Simulation summary

According to DFT (r2SCAN), BiFe₂SbO₈ in Immm (+0.8% uniaxial strain along [100]) has a total magnetic moment per atom of 0.00 μ_B/atom.
At the PBEsol+SOC level, NiPt₃Fe₂ in C2/m shows a total magnetic moment per atom of 1.32 μ_B/atom.
At the AM05 level, FeMn₃B₄ in Pm shows a total magnetic moment per atom of 0.90 μ_B/atom.
According to DFT-LDA, Co₅AlTa₂ in C222 (-1.2% uniaxial strain along [100]) has a total magnetic moment per atom of 0.20 μ_B/atom.
According to hybrid DFT (HSE06), ZnNi₃ in Pm-3m (on the lattice of Ni3Al) has a total magnetic moment per atom of 0.37 μ_B/atom.
At the DFT (r2SCAN) level, Bi₂TmO₄Br in P4/mmm (+1.5% biaxial strain in the (001) plane) shows a total magnetic moment per atom of 0.25 μ_B/atom.
At the SCAN level, MnPtNi₂ in P4/mmm shows a total magnetic moment per atom of 1.37 μ_B/atom.
According to optPBE-vdW, MnCd₂I₆ in P-31m has a total magnetic moment per atom of 0.56 μ_B/atom.
According to DFT (PBEsol), AuCo₂Fe₂Ti in Imm2 (+2% biaxial strain in the (001) plane, other dimensions held) (remark: doubtful) has a total magnetic moment per atom of 1.04 μ_B/atom.
At the MS-PBEl level, beta-TiBr₃ (at 2 GPa) (remark: doubtful: the k-mesh, or the interpolation on it, may be too coarse) shows a total magnetic moment per atom of 0.04 μ_B/atom.
At the HISS level, Ru₆GeSi₂ in P-62m (on the lattice of Pd6GeSi2) (remark: doubtful: the cell isn't fully relaxed) shows a total magnetic moment per atom of 0.51 μ_B/atom.
At the HSE12s level, Ga₃Co₄Fe in P4/mmm shows a total magnetic moment per atom of 1.36 μ_B/atom.
At the PBE0 level, CeK₂CsCl₆ in R3 shows a total magnetic moment per atom of 0.10 μ_B/atom.
At the LDA+U level, FeLiF₄ in Cmmm shows a total magnetic moment per atom of 0.00 μ_B/atom.
According to PBEsol+SOC, CuAgF₆ in P312 has a total magnetic moment per atom of 0.00 μ_B/atom.
According to LDA (VWN), AgRu₂Mg₃ in P4/mmm has a total magnetic moment per atom of 0.16 μ_B/atom.
At the MS1 level, 1T-VS₂ in P-3m1 shows a total magnetic moment per atom of 0.33 μ_B/atom.
At the SOGGA level, WTiSi₂O₈ in Imm2 shows a total magnetic moment per atom of 0.03 μ_B/atom.
At the DFT (r2SCAN) level, Au₂TiSc in Pmma shows a total magnetic moment per atom of 0.20 μ_B/atom.
As measured, unstrained GaCo2Hf (Fm-3m) has a saturation moment per atom of 0.15 μB. According to DFT (r2SCAN), full-Heusler GaCo₂Hf (-1% uniaxial strain along [111]) has a total magnetic moment per atom of 0.26 μ_B/atom.
At the PBEsol+SOC level, TiAg3 in P63/mmc (-1% biaxial strain in the (0001) plane) shows a total magnetic moment per atom of 0.22 μ_B/atom.
At the HSE03 level, FeMnLaGe₂ in I-4m2 shows a total magnetic moment per atom of 1.40 μ_B/atom.
At the LDA (VWN) level, V2WIn in P4/mmm (on the lattice of Ti2WIn) shows a total magnetic moment per atom of 0.00 μ_B/atom.
According to DFT (r2SCAN), Ni₄Fe₃Ge in P4/mmm (at 8 GPa) has a total magnetic moment per atom of 1.30 μ_B/atom.
At the AM05 level, InAl₂Co₄Mn in Pmmm shows a total magnetic moment per atom of 0.56 μ_B/atom.
According to PBEsol+U, ZrMnCu₂Se₄ in Fmm2 has a total magnetic moment per atom of 0.00 μ_B/atom.
Experiment gives unstrained Ni3Mn (Cu3Au type, Pm-3m) a saturation moment per atom of 1.1 μB (0 K, ordered). According to optB88-vdW, Cu3Au-type Ni₃Mn (-2% uniaxial strain along [110]) has a total magnetic moment per atom of 1.17 μ_B/atom.
According to hybrid DFT (HSE06), NiPt₄Co in P4/mmm (+2.25% uniaxial strain along [100], other dimensions held) has a total magnetic moment per atom of 0.75 μ_B/atom.
According to BEEF-vdW, BaTiMnSb2O in Pmmm has a total magnetic moment per atom of 0.55 μ_B/atom.
According to r2SCANh, VSrF₆ in R-3m (+2% biaxial strain in the (11-20) plane) has a total magnetic moment per atom of 0.12 μ_B/atom.
According to hybrid DFT (HSE06), MnTe₅ in P2/m has a total magnetic moment per atom of 0.00 μ_B/atom.
According to DFT-LDA, Co₂TaMg in P4/mmm (+0.8% biaxial strain in the (001) plane) has a total magnetic moment per atom of 0.07 μ_B/atom.